[r²SCAN] monoclinic FeO₄VY (P2₁/m, monoclinic): magnetization M = 0.00 Bohr magnetons per atom
[revTPSS] rhombohedral Si₇Sn₃ (R3m, rhombohedral) (remark: doubtful: the gap is so narrow that the bands may be crossed or inverted): calculated VBM–CBM gap = 0.13 eV
[MACE-MPA-0 (machine-learned potential)] double perovskite AgBa₂IO₆: V/N = 15.9 Å^3/atom
[PBE] rutile GeO2 (P42/mnm), +4.5% shear strain between [100] and [001]: total energy per atom referenced to zero strain = 8.015 meV/atom, σ_shear = 5.827 GPa
[revPBE] hexagonal C₃Nb₄Si (P6₃/mmc, hexagonal): density of states within about 0.4 eV of the Fermi energy = 0.435 states/eV per atom
[PBEsol] NbTaCSi (R3m), at 2.5 GPa: density of states within about 0.2 eV of the Fermi energy = 0.663 states/eV per atom, mean Fermi velocity ⟨vF⟩ = 5.115 10⁵ m/s
[r2SCAN+rVV10] monoclinic MoS₄Se₄W₃ (Pm, monoclinic), uniaxially strained by -1.5% along [010]: hole eff. mass (directional harmonic avg.) = 0.756 m₀
[PBEsol] trigonal Co₉NbTa₂ (P3̄m1, trigonal), uniaxial strain ∥ [112̄0]: +3%, transverse dimensions constant: calculated VBM–CBM gap = 0.00 eV
[PBEsol] MnZn3 (Pm-3m) (remark: not the ground state): magnetization M = 0.58 Bohr magnetons per atom
[PBE+D3(BJ)] rhombohedral CrGeTe₃ (R3̄, rhombohedral), biaxially strained by +2% in the (0001) plane: largest local magnetic moment (spin contribution) = 2.818 μ_B, total energy per atom referenced to zero strain = 6.150 meV/atom, mean in-plane normal stress in the tension-positive convention = 1.946 GPa [experimental value: unstrained CrGeTe3 (layered van der Waals crystal, ferromagnetic, R-3): ordered moment 3 μB (single crystal, for Cr, 10 K, magnetization)]
[LAK] monoclinic Lu₂NbO₈Ta (P2, monoclinic): calculated smallest direct gap = 4.240 eV
[PBE] orthorhombic GePd₂Si (Pmc2₁, orthorhombic) (remark: doubtful: it includes the strain energy of another functional's geometry): formation energy from the elements = -0.46 eV atom⁻¹
[PET-OMAD-S (machine-learned potential)] orthorhombic As₂Ga₄PSb (Pmm2, orthorhombic): formation energy from the elements = -0.27 eV atom⁻¹
[PBE] monoclinic Al₂Ga₂GeO₈ (C2/m, monoclinic), uniaxially strained by -2.4% along [001]: hole eff. mass (directional harmonic avg.) = 3.663 m₀, total energy per atom referenced to zero strain = 4.566 meV/atom, uniaxial stress (tension positive) = -5.403 GPa
[SCAN] Na2NCl (P-6m2) (remark: doubtful: it includes the strain energy of another functional's geometry): formation energy from the elements = -1.01 eV atom⁻¹
[LDA] hexagonal MgSe₄Y₂ (P6̄m2, hexagonal): V/N = 30.3 Å^3/atom
[PBE] cubic O₆Sr₂TiZr (Fm3̄m, cubic), biaxially strained by -2% in the (111) plane: calculated VBM–CBM gap = 2.42 eV
[rev-vdW-DF2] orthorhombic C₄GeSi₃ (Pmm2, orthorhombic), biaxially strained by -1% in the (001) plane: V/N = 11.2 Å^3/atom
[WC] monoclinic F₈HgMg₃ (C2/m, monoclinic): calculated smallest direct gap = 3.618 eV
[r²SCAN] orthorhombic Al₃Ni₃YZr₂ (Ima2, orthorhombic) (remark: doubtful: it includes the strain energy of another functional's geometry): energy relative to the Amm2 ordering = -15.53 meV/atom
[LDA] 10H-ZnS (P63mc) (remark: doubtful: it includes the strain energy of another functional's geometry): formation energy from the elements = -0.90 eV atom⁻¹ [experimental value: ZnS (F-43m): formation enthalpy -205.98 kJ/mol (298 K, more stable of two crystalline forms)]
[PBE] hexagonal Os (P6₃/mmc, hexagonal): V/N = 14.3 Å^3/atom [experimental value: volume 13.99 Å³/atom (diffraction)]
[r²SCAN] HfTiV2O8 (Cmm2), -2% biaxial strain in the (010) plane: V/N = 10.2 Å^3/atom
[LDA] tetragonal GaLiO₂ (P4/mmm, tetragonal), uniaxially strained by +0.8% along [001]: min. optical phonon freq. at Γ (imag. as negative) = 160.6 cm-1
[PBEsol] Ga3SbAs2 (P3m1): K0 = 62 GPa
[LAK] HfNiSi (F-43m): calculated smallest direct gap = 1.673 eV
[LDA] orthorhombic HfVW (Imma, orthorhombic): density of states within about 0.2 eV of the Fermi energy = 1.202 states/eV per atom
[MEAM (force field)] MnFe2Ni (C2/m): GH = 52.80 GPa, VRH Young's modulus = 142.7 GPa
[PBEsol] monoclinic Ag₂Al₃Cu₃ (C2/m, monoclinic): density of states within about 0.2 eV of the Fermi energy = 0.224 states/eV per atom
[SevenNet-0 (machine-learned potential)] monoclinic Co₅Ru (P2/m, monoclinic), uniaxially strained by -1% along [010]: total energy per atom referenced to zero strain = 0.476 meV/atom, uniaxial stress (tension positive) = -1.393 GPa
[LDA] rhombohedral MgO₂Zn (R3̄m, rhombohedral): calculated VBM–CBM gap = 2.60 eV [experimental value: MgO2Zn (alloy, P63mc): band gap 4.5 eV (film)]
[GLLB-SC] rhombohedral BaO₃Ti, (0001) biaxial strain, ε∥ = +3%, ε⊥ = 0: electron effective mass = 2.27 m₀ [experimental value: BaO3Ti (P4mm): electron mass 6.5 m_e (n-type)]